Calculated properties

With DFT (PBEsol), we obtain for the (001) surface of SnS2 in Fd-3m (7.8 Å film) an electron affinity (EA) of 4.98 eV. As measured, SnS2 (2H polytype, hexagonal layered, P-3m1) has an electron affinity of 4.16 eV (single crystal, (001) face, 300 K, IPES and XPS secondary electron cut-off). With PET-OMAD-S (machine-learned potential), we obtain for the (100) face of indium gallium aluminum phosphide InGa2Al2P5 in Imm2, orthorhombic (7.8 Å thick film) a surface energy of 0.88 J m⁻².